Hole carriers in NaLi2PO4 (Pnma, no. 62) was studied in HSE06+SOC (remark: The holes are so heavy that they may hop rather than move in bands, which the calculation assumes), where its (PF/τ)_max (600 K) equals 18 ×10¹⁰ W/(m K² s) and its (PF/τ)_max (900 K) equals 17 ×10¹⁰ W/(m K² s). SrAuZn11 (C2/m, no. 12) was studied in r2SCAN, where its magnitude of the Au quadrupole coupling constant equals 32.2 MHz and its position of the highest-frequency peak in the gold NQR spectrum equals 16.2 MHz. InSb2S4Cl (C2/m, no. 12) was studied in r2SCAN+SOC, where its Seebeck coefficient α without doping (second most conductive axis, T = 900 K) equals -28 uV/K. Co on Ba's site in rhombohedral BaTiO3 (R3m) was studied in r2SCAN with HSE06 band edges (remark: this method failed its lab check on such levels), where its ε(2+/1+) − Ev equals 1.56 eV. Within r2SCAN+SOC, NiRh2Cu (I-4m2) is found to have an orbital moment μL of Ni for spins parallel to [0.22 0 1] of 0.037 Bohr magnetons and a μ_orb of Ni (spins ∥ b) of 0.026 Bohr magnetons. As measured, KCu3S2 (C2/m) has a band gap of 1.46 eV (powder, UV-vis absorption). Within G0W0 from r2SCAN, KCu3S2 (C2/m, no. 12) (on the r2SCAN structure) is found to have a theoretical direct band gap of 1.62 eV. Within r2SCAN, Ba2Ca4N (I4/mmm, no. 139) is found to have a magnitude of the N quadrupole coupling constant of 0.608 MHz and a position of the highest-frequency peak in the nitrogen NQR spectrum of 0.456 MHz. Within r2SCAN with HSE06 band edges, Cl on O's site in SrV2O6 (C2/m) (site 4i at 0.32 0 0.85, in the growth that favours it most) (remark: further charges may be stable; The perfect crystal gains by a distortion that a defect or a carrier set off in another calculation, so it is probably unstable at 0 K, and these numbers are for the undistorted form) is found to have a defect formation energy at mid-gap of 0.23 eV. SnSbO4 (Cmmm, no. 65) (at 600 K) was studied in r2SCAN, where its 50% quantile of the κL-weighted phonon frequency distribution equals 78 cm⁻¹ and its 90% quantile of the κL-weighted phonon frequency distribution equals 348 cm⁻¹. Within r2SCAN, Au-197 Moessbauer spectrometry of Ag3Au2Ga3 (Cmcm, no. 63) is found to have an Au quadrupole splitting of 1.23 mm/s, a Vzz(Au) of 10.5 ×10²¹ V/m² and a quadrupole asymmetry parameter for gold of 0.82. WCo4Ni15 (P4/mmm, no. 123) was studied in r2SCAN, where its Vzz(W) equals 0.10 ×10²¹ V/m². Within r2SCAN with HSE06 band edges, a bromine antisite on the oxygen site in Ba2(BO3)Br (P-3m1, no. 164) is found to have a classical hole capture barrier (q = 0) of 0.15 eV, a PL peak position for radiative hole capture by the 0 charge state of 1.06 eV and an emission FWHM at 300 K for hole capture in charge state 0 of 0.98 eV.